OI-TiO2 (Pbca): calculated and measured properties

Band gap
- measured: 3.0 eV (brookite)
- measured: 3.1 eV (brookite)
- calculated, hybrid DFT (HSE06): 3.80 eV
- calculated, DFT (r2SCAN): 2.61 eV

Density
- measured: 4.17 g/cm³ (brookite, theoretical density)
- calculated, DFT (r2SCAN): 4.78 g/cm³

Formation energy
- measured: -941.8 kJ/mol, or -3.254 eV/atom (formation enthalpy, brookite, 298 K)
- calculated, DFT (r2SCAN): -3.239 eV/atom

Volume
- measured: 10.72 Å³/atom (diffraction)
- calculated, DFT (r2SCAN): 9.24 Å³/atom